Computed values

At the DFT-HSE06 level, Al3In3P2N3Sb in Pmm2 shows a calculated bandgap of 0.00 eV.
According to PET-OMat-S (machine-learned potential), YCo2Ga2 intermetallic in I4/mmm has an E_form of -0.42 eV per atom.
In the lab, unstrained Cu2ZnSnS4 (I-4) shows a volume of 20.02 Å³/atom (293 K, diffraction). According to DFT-PBEsol, Cu2ZnSnS4 in Ama2 (+1.6% uniaxial strain along [100]) has a cell volume per atom of 19.6 Å³/atom.
According to DFT-r2SCAN, LuBiAl2O6 (lutetium bismuth aluminum oxide) in P4/mmm (remark: doubtful) has a reciprocal of the direction-averaged inverse hole effective mass of 1.020 m₀.